Formula & Symmetry & Case & Theory & Result & experimental value \\
\hline
zircon-type ScPO4 & I41/amd & - & HSE06 hybrid DFT & calculated band gap 6.73 eV & optical gap 7.5 eV (powder, exciton peak in VUV luminescence excitation spectrum) \\
TbCoC & P42/mmc & - & r2SCAN meta-GGA & mean atomic volume 15.4 A^3/atom & - \\
AgAsO2 & Pna2_1, no. 33 & - & r2SCAN meta-GGA & mean atomic volume 15.1 A^3/atom & - \\
barium hafnium sulfide (BaHfS3) & Pnma, no. 62 & (100) face & r²SCAN+rVV10 & ionization energy 6.15 eV & - \\